Simulation summary

Crystal & Space group & System & Method & Remark & Result & lab value \\
\hline
hexagonal LiO & - & +1.6% biaxial strain in the (0001) plane & GGA-PBEsol & without LO-TO splitting & highest phonon wavenumber at q = 0 (without LO–TO splitting) 827 1/cm & unstrained LiO (P63/mmc): highest zone-centre phonon 788 cm⁻¹ (powder, Raman) \\
TiCo2Ge & Fm-3m & - & MS2 & - & density of states within about 0.2 eV of the Fermi energy 0.217 states/eV per atom; Fermi velocity averaged over the Fermi surface 4.347 10⁵ m/s; spin polarization ratio near the Fermi energy 100 %; largest local spin magnetic moment μ$_{spin}$ 1.117 μ_B & - \\
HfSn$_{2}$Te$_{6}$ & P$\bar{3}$m1, no. 164 & +1% biaxial strain in the (0001) plane & BEEF-vdW & - & volume per atom 34.8 Å3/atom & - \\
InGa2PSb2 & Cm & - & GGA-PBEsol & - & θ$_{D}$^el 262.7 K & - \\
CuScSe2 & Pmm2 & at 0.5 GPa & r2SCAN0 & - & theoretical band gap 3.13 eV & - \\
Ba$_{2}$Al$_{3}$Ag & R$\bar{3}$m, no. 166 & - & GGA-PBEsol & - & density of states within about 0.2 eV of the Fermi energy 0.537 states/eV per atom; Voigt–Reuss–Hill shear modulus 30.46 GPa; VRH Young's modulus 75.19 GPa; second-order elastic constant C$_{11}$ 89.11 GPa; second-order elastic constant C$_{12}$ 24.92 GPa; second-order elastic constant C$_{13}$ 28.10 GPa & - \\
LaNiGe$_{3}$ & Fmm2, no. 42 & - & GGA-PBEsol & - & density of states within about 0.4 eV of the Fermi energy 0.281 states/eV per atom & - \\
Mg$_{2}$CdZnSe$_{2}$S$_{2}$ & C2, no. 5 & - & r²SCAN & - & ⟨ε$_{∞}$⟩ 4.891; directionally averaged long-wavelength refractive index 2.211 & - \\
Al2Te5 & Cmc21 & - & rVV10 & - & volume per atom 33.6 Å3/atom & - \\
SrMgPd$_{2}$Zn$_{2}$ & P$\bar{3}$m1, no. 164 & - & PET-OMat-S (machine-learned potential) & - & Voigt–Reuss–Hill shear modulus 22.39 GPa; VRH Young's modulus 59.05 GPa; second-order elastic constant C$_{11}$ 109.3 GPa; second-order elastic constant C$_{12}$ 62.13 GPa; second-order elastic constant C$_{13}$ 29.77 GPa; second-order elastic constant C$_{33}$ 61.88 GPa & - \\
Y3ScPt4Sb4 & P-43m & - & PBEsol0 & doubtful: it includes the strain energy of another functional's geometry & mixing energy relative to YPtSb and ScPtSb in the F$\bar{4}$3m structure 7.740 meV/atom & - \\
Na$_{2}$Sc$_{2}$SeTe$_{3}$ & C2, no. 5 & - & GGA-PBEsol & - & theoretical min. direct gap 2.015 eV & - \\
FeIr$_{7}$ & Fm$\bar{3}$m, no. 225 & at 5 GPa & HSE & not the ground state & theoretical band gap 0.00 eV & - \\
Cu2GeSe2Te & Imm2 & - & optB88-vdW & - & volume per atom 24.6 Å3/atom & - \\
Ga5N2As3 & Imm2 & - & MACE-MPA-0 (machine-learned potential) & - & volume per atom 18.4 Å3/atom & - \\
Sr$_{2}$CN$_{2}$ClBr & Cm, no. 8 & - & rSCAN & doubtful: it includes the strain energy of another functional's geometry & enthalpy of formation -1.77 eV/atom & - \\
WHfNbO$_{6}$ & P312, no. 149 & - & rMS-RPBEl & - & enthalpy of formation -2.19 eV/atom & - \\
B$_{4}$AsP$_{3}$ & Cm, no. 8 & - & r2SCAN+D3(BJ) & doubtful: it includes the strain energy of another functional's geometry & enthalpy of formation -0.39 eV/atom & - \\
InGaSSe & R3m, no. 160 & - & MACE-MPA-0+D3(BJ) (machine-learned potential) & - & Voigt–Reuss–Hill shear modulus 21.62 GPa; VRH Young's modulus 54.21 GPa; second-order elastic constant C$_{11}$ 80.88 GPa; second-order elastic constant C$_{12}$ 28.58 GPa; second-order elastic constant C$_{13}$ 14.04 GPa; second-order elastic constant C$_{33}$ 61.64 GPa & - \\
In$_{2}$Ga$_{3}$N$_{3}$Bi$_{2}$ & R3m, no. 160 & - & GGA-PBEsol & - & enthalpy of formation -0.08 eV/atom & - \\
Ag$_{3}$NbS$_{4}$ & I$\bar{4}$3m, no. 217 & - & GGA-PBEsol & - & volume per atom 18.2 Å3/atom & - \\
ordered ScAl$_{0.5}$In$_{0.5}$ & Fm$\bar{3}$m, no. 225 & - & AM05 & - & density of states within about 0.2 eV of the Fermi energy 0.501 states/eV per atom; Fermi velocity averaged over the Fermi surface 2.778 10⁵ m/s; Voigt–Reuss–Hill shear modulus 30.44 GPa; VRH Young's modulus 80.63 GPa; second-order elastic constant C$_{11}$ 84.23 GPa; second-order elastic constant C$_{12}$ 72.76 GPa & - \\
LiGaSi & P63/mmc & - & HSE & - & enthalpy of formation -0.09 eV/atom & - \\
La2Pd2SnAs & P-6m2 & at 2 GPa & r²SCAN & without LO-TO splitting & highest phonon wavenumber at q = 0 (without LO–TO splitting) 220 1/cm & - \\